At the HISS level, a neutral vacant selenium site (Va<sub>Se</sub>) (site 5 of 5) in a sheet of Pt<sub>2</sub>VSSe<sub>5</sub> (27 atoms/cell) shows a theoretical widest gap near the Fermi level of 1.314 eV, a theoretical gap between filled and empty levels of 1.314 eV, a net spin moment of the cell of 3 μB and a largest spin moment on one atom of 1.275 μB. According to r2SCAN+rVV10+SOC, S substituting for Se in CuAlSeTe (I212121) (1 in 8) has a theoretical widest gap near the Fermi level of 1.078 eV and a theoretical gap between filled and empty levels of 1.078 eV. At the HSE06 level, AuY<sub>7</sub>O<sub>12</sub> (C2/c, no. 15) (distant dopant pair) shows a theoretical widest gap near the Fermi level of 1.729 eV, a theoretical gap between filled and empty levels of 1.729 eV, a net spin moment of the cell of 4 μB and a largest spin moment on one atom of 0.917 μB. According to HISS, a tellurium-for-bromine substitution (Te<sub>Br</sub>) in Pb<sub>2</sub>As<sub>3</sub>O<sub>6</sub>Br (P2<sub>1</sub>/m, no. 11) (1-in-4 replacement) has a theoretical widest gap near the Fermi level of 2.402 eV, a theoretical gap between filled and empty levels of 1.482 eV, a net spin moment of the cell of 1 μB and a largest spin moment on one atom of 0.716 μB. At the r²SCAN level, a neutral Co vacancy in CdCoC2O6 (R-3) (40-atom cell) (remark: doubtful) shows a theoretical widest gap near the Fermi level of 1.065 eV and a theoretical gap between filled and empty levels of 0.000 eV. According to HSE06, Mg<sub>2</sub>BaSb<sub>2</sub> (C2/c, no. 15) has a theoretical widest gap near the Fermi level of 1.730 eV and a theoretical gap between filled and empty levels of 1.730 eV. According to SOGGA11, a selenium-for-sulfur substitution (Se<sub>S</sub>) (5-fold site) in MnSbS<sub>2</sub>Cl (Pnma, no. 62) (1-in-16 replacement) (remark: not the ground state) has a theoretical widest gap near the Fermi level of 0.801 eV and a theoretical gap between filled and empty levels of 0.801 eV. At the PBEsol level, a thallium-for-cadmium substitution (Tl<sub>Cd</sub>) in chalcopyrite CdSiAs<sub>2</sub> (doped with 12.5% thallium) shows a theoretical widest gap near the Fermi level of 0.219 eV and a theoretical gap between filled and empty levels of 0.000 eV. As measured, undoped CdSiAs2 (chalcopyrite, I-42d) has a band gap of 1.6 eV (298 K). At the GAM level, a lutetium-for-scandium substitution (Lu<sub>Sc</sub>) in Bi<sub>2</sub>Co<sub>2</sub>TaSc (Pmn2<sub>1</sub>, no. 31) (1-in-4 replacement) shows a theoretical widest gap near the Fermi level of 0.809 eV and a theoretical gap between filled and empty levels of 0.809 eV. At the TASK level, a tantalum-for-niobium substitution (Ta<sub>Nb</sub>) in high-temperature tetragonal NbPO<sub>5</sub> (1-in-4 replacement) shows a theoretical widest gap near the Fermi level of 4.229 eV and a theoretical gap between filled and empty levels of 4.229 eV. According to r²SCAN, a mercury-for-cadmium substitution (Hg<sub>Cd</sub>) (site 6 of 6) in CdS (Cm, no. 8) (1-in-18 replacement) has a theoretical widest gap near the Fermi level of 1.433 eV and a theoretical gap between filled and empty levels of 1.433 eV. Measurements on undoped CdS (P63mc) find a band gap of 2.42 eV. According to PBEsol+U, Fe substituting for Co in HCoOCl (P63mc) (25% Fe) (remark: doubtful: the cell isn't fully relaxed) has a theoretical widest gap near the Fermi level of 1.139 eV and a theoretical gap between filled and empty levels of 0.000 eV. At the HISS+SOC level, a neutral scandium-on-gallium antisite defect (Sc<sub>Ga</sub>) in AlGa<sub>2</sub>Sc<sub>2</sub>N<sub>5</sub> (C2/m, no. 12) (30 atoms/cell) shows a theoretical widest gap near the Fermi level of 3.215 eV and a theoretical gap between filled and empty levels of 3.215 eV. At the HSE06 level, a chlorine-for-selenium substitution (Cl<sub>Se</sub>) (site 1 of 3) in Zn<sub>6</sub>Hg<sub>2</sub>S<sub>5</sub>Se<sub>3</sub> (R3m, no. 160) (1-in-9 replacement) shows a theoretical widest gap near the Fermi level of 0.583 eV and a theoretical gap between filled and empty levels of 0.000 eV. According to HSE06, a neutral vacant potassium site (Vac<sub>K</sub>) (10-fold site) in K<sub>2</sub>P<sub>3</sub> (Fddd, no. 70) (40 atoms/cell) has a theoretical widest gap near the Fermi level of 1.317 eV, a net spin moment of the cell of 1 μB and a largest spin moment on one atom of 0.080 μB. At the r2SCAN0 level, a chlorine-for-oxygen substitution (Cl<sub>O</sub>) (2-fold site) in V<sub>3</sub>SrO<sub>7</sub> (Pmmn, no. 59) (doped with 7.14% chlorine) shows a theoretical widest gap near the Fermi level of 4.420 eV, a theoretical gap between filled and empty levels of 4.420 eV, a net spin moment of the cell of 7 μB and a largest spin moment on one atom of 1.602 μB. According to HSEsol, Cd substituting for Pb (next to 2 S, 1 Se and 3 Te) in Pb8S3SeTe4 (R-3m) (1 in 16) has a theoretical widest gap near the Fermi level of 0.791 eV and a theoretical gap between filled and empty levels of 0.791 eV. According to HSE06, FeGe<sub>5</sub>N<sub>6</sub>O<sub>3</sub> (P1, no. 1) (near pair) has a theoretical widest gap near the Fermi level of 1.225 eV, a theoretical gap between filled and empty levels of 1.101 eV, a net spin moment of the cell of 8 μB, a largest spin moment on one atom of 3.746 μB and an interaction energy of the pair (negative for attraction) of -0.406 eV. According to WC, a zirconium-for-indium substitution (Zr<sub>In</sub>) in InScLa<sub>2</sub>O<sub>6</sub> (P2<sub>1</sub>/c, no. 14) (1-in-4 replacement) has a theoretical widest gap near the Fermi level of 3.914 eV and a theoretical gap between filled and empty levels of 0.000 eV. At the HSE06 level, a lithium-for-molybdenum substitution (Li<sub>Mo</sub>) in MoCuO<sub>4</sub>-III (1-in-4 replacement) (remark: not the ground state) shows a theoretical widest gap near the Fermi level of 1.602 eV, a theoretical gap between filled and empty levels of 1.602 eV, a net spin moment of the cell of 1 μB and a largest spin moment on one atom of 1.077 μB. According to DD-RSH-CAM, a neutral vacant sulfur site (Vac<sub>S</sub>) (site 3 of 6) in Zn<sub>7</sub>S<sub>6</sub>Se (R3m, no. 160) (42 atoms/cell) has a theoretical widest gap near the Fermi level of 2.939 eV and a theoretical gap between filled and empty levels of 2.939 eV. At the DD-r2SCANH level, a tin-for-sulfur substitution (Sn<sub>S</sub>) in 2H beta-CuCNS (1-in-8 replacement) (remark: doubtful) shows a theoretical widest gap near the Fermi level of 1.082 eV, a net spin moment of the cell of 0.500 μB and a largest spin moment on one atom of 0.155 μB. When undoped CuCNS (P63mc) is measured, the band gap is 3.6 eV. According to HSE06, a neutral vacant nitrogen site (Vac<sub>N</sub>) (site 2 of 2) in Ga<sub>3</sub>Sc<sub>2</sub>YN<sub>6</sub> (C2/m, no. 12) (36 atoms/cell) has a theoretical widest gap near the Fermi level of 1.359 eV and a theoretical gap between filled and empty levels of 0.000 eV. According to TPSSh, IrRhB<sub>2</sub>O<sub>6</sub> (R-3, no. 148) has a theoretical widest gap near the Fermi level of 2.406 eV and a theoretical gap between filled and empty levels of 2.406 eV. According to LAK, a magnesium-for-indium substitution (Mg<sub>In</sub>) in spinel In<sub>2</sub>CdO<sub>4</sub> (Fd-3m, no. 227) (doped with 25% magnesium) has a theoretical widest gap near the Fermi level of 1.887 eV and a theoretical gap between filled and empty levels of 0.000 eV. According to HSE06, Sn substituting for In (site 6 of 7) in In7P4As2Sb (Imm2) (1 in 14) has a theoretical widest gap near the Fermi level of 0.331 eV and a theoretical gap between filled and empty levels of 0.000 eV. According to HSE06, NiBa<sub>3</sub>N<sub>2</sub>O (P4/mmm, no. 123) has a theoretical widest gap near the Fermi level of 1.418 eV, a theoretical gap between filled and empty levels of 1.418 eV and a largest spin moment on one atom of 1.258 μB. At the PBEsol level, a neutral vacant gallium site (Vac<sub>Ga</sub>) in Al<sub>3</sub>GaPAs<sub>3</sub> (P3m1, no. 156) (32 atoms/cell) shows a theoretical widest gap near the Fermi level of 0.877 eV and a theoretical gap between filled and empty levels of 0.000 eV. According to HSE06, Sb substituting for Bi in CoBiAsO5 (P-1) (1 in 4) has a theoretical widest gap near the Fermi level of 3.871 eV, a theoretical gap between filled and empty levels of 3.871 eV, a net spin moment of the cell of 12 μB and a largest spin moment on one atom of 2.698 μB. At the PBEsol level, Br substituting for S (site 1 of 2) in Cd4S3Se (P-4m2) (1 in 12) shows a theoretical widest gap near the Fermi level of 0.774 eV and a theoretical gap between filled and empty levels of 0.000 eV. At the HSE06 level, Al<sub>5</sub>Ga<sub>2</sub>P<sub>7</sub> (Imm2, no. 44) shows a theoretical widest gap near the Fermi level of 2.192 eV and a theoretical gap between filled and empty levels of 2.192 eV. At the HSE06 level, Sr substituting for Na in Na3Ca3InP4 (P63mc) (1 in 12) (remark: doubtful: the k-mesh, or the interpolation on it, may be too coarse) shows a theoretical widest gap near the Fermi level of 1.491 eV.